Computed values

orthorhombic GeS (Pnma, orthorhombic)
functional: HSE06@PBE
computed band-gap energy: 1.97 eV
experimental value: band gap = 1.65 eV

CrBr2Cl, free-standing 2D crystal
functional: r²SCAN
computed band-gap energy: 2.29 eV

NbSi3C4 (P3m1, trigonal)
functional: PBE
computed band-gap energy: 0.00 eV

ordered Ge0.25Si0.75 (P2_1/m, monoclinic)
functional: PBE
computed band-gap energy: 0.31 eV

β-Ga2O3 (C2/m), (110) surface, 12.0 Å film
functional: PBEsol
remark: doubtful: the cells may differ in a second way, such as a distortion that only some of them made, so their differences needn't come from the stated change
computed band-gap energy: 1.80 eV
experimental value: bulk Ga2O3 (β, C2/m): band gap = 4.6 eV

KNaGe7(11-20) (P3m1, trigonal), 6.3 Å thick
functional: r²SCAN
computed band-gap energy: 0.00 eV

Al2B2N3P(010) (Cm, monoclinic), 6.7 Å thick
functional: PBEsol
computed band-gap energy: 1.64 eV

CdGeI6 (P312), sheet, 1 layer
functional: r²SCAN+D3(BJ)
computed band-gap energy: 0.55 eV

m-ZrO2
functional: HSE06@PBE
computed band-gap energy: 5.57 eV
experimental value: band gap = 5.5 eV

zinc-blende GaP (F-43m), (110) surface, 11.7 Å film
functional: PBE
computed band-gap energy: 1.21 eV
experimental value: bulk GaP (F-43m): band gap = 2.26 eV (300 K)

Zn3SSeTe(010) (Cm, monoclinic), 4.1 Å thick
functional: PBE
computed band-gap energy: 2.53 eV

AlTaO4(001) (C2/m, monoclinic), 12.3 Å thick
functional: PBEsol
computed band-gap energy: 3.83 eV

CuAuIn2 (Cmmm, orthorhombic)
functional: r²SCAN
computed band-gap energy: 0.00 eV

ordered Hf0.8Zr0.2C(110) (C2/m, monoclinic), 12.3 Å thick
functional: PBE
computed band-gap energy: 0.00 eV

zinc-blende GaN(110) (F-43m, cubic), 9.6 Å thick
functional: PBE+D3(BJ)
computed band-gap energy: 1.53 eV
experimental value: bulk GaN (zincblende, F-43m): band gap = 3.27 eV (direct)

cubic AlN(110) (F-43m, cubic), 6.2 Å thick
functional: HSE06@PBE
computed band-gap energy: 3.79 eV
experimental value: bulk AlN (zincblende, F-43m): band gap = 5.34 eV

Tl3NSe3 (R3m)
functional: r²SCAN
computed band-gap energy: 0.29 eV

Al6P4SbAs (Cm), (010) surface, 17.9 Å film
functional: PBE0@PBE
computed band-gap energy: 1.85 eV

SnPtS2Se2 (Pm)
functional: HSE06@PBE
computed band-gap energy: 0.73 eV

Mg2CdO3 (P-3m1)
functional: HSEsol
computed band-gap energy: 3.76 eV

brookite TiO2(010), 13.9 Å thick
functional: HSEsol
computed band-gap energy: 3.66 eV
experimental value: bulk TiO2 (brookite, Pbca): band gap = 3.1 eV

K3S2O (P3, trigonal)
functional: HSE06@PBE
computed band-gap energy: 2.73 eV

ordered Ga0.5Al0.5N (P3m1, trigonal)
functional: HSE06@PBE
computed band-gap energy: 4.22 eV

monoclinic CoGe(100), 17.1 Å thick
functional: MS2
computed band-gap energy: 0.00 eV
experimental value: bulk CoGe (P213): band gap = 0 eV (metallic, no gap)